Computed values

Experiment gives SnSe (Fm-3m) at ambient pressure a volume of 27.27 Å³/atom (diffraction). With vdW-DF3-opt2, we obtain for SnSe [Fmm2, No. 42] (pressure: 4 GPa) a volume of 25.9 Å³ per atom.
When Ge2N2O (Cmc21) is measured, the volume is 13.68 Å³/atom (diffraction). Calculations on Ge₂N₂O [I4/mmm, No. 139] with PBEsol+U yield a volume of 13.6 Å³ per atom.
Calculations on MnHgCdMgO₄ [Cm, No. 8] with r2SCAN meta-GGA (remark: not the ground state) yield a volume of 14.4 Å³ per atom.
Calculations on HfGaAl [Pmma] with r2SCAN meta-GGA yield a volume of 17.2 Å³ per atom.